DFT results

We ran PBE on Ti₃W₃ZrHfSi₈ in Pmm2, No. 25 and found that its volume is 15.7 Å³/atom.

We ran PBE+D3(BJ) on ReMo₃S₆Se₂ in Cm, No. 8 (-0.75% (100) biaxial strain) and found that its volume is 17.5 Å³/atom.

We ran PET-OMAD-S (machine-learned potential) on NiSi₃P₄ in I4̄2m, No. 121 and found that its volume is 17.3 Å³/atom. Measurements on it find a volume of 17.22 Å³/atom (diffraction).

When Bi₅SbSe₄Te₅ in Cm, No. 8 is calculated with MACE-MPA-0 (machine-learned potential), the volume is 33.8 Å³/atom.